CsCl-type YbTl: calculated and measured properties

Volume
- calculated, r²SCAN: 27.43 Å³/atom
- expt.: 28.00 Å³/atom (diffraction)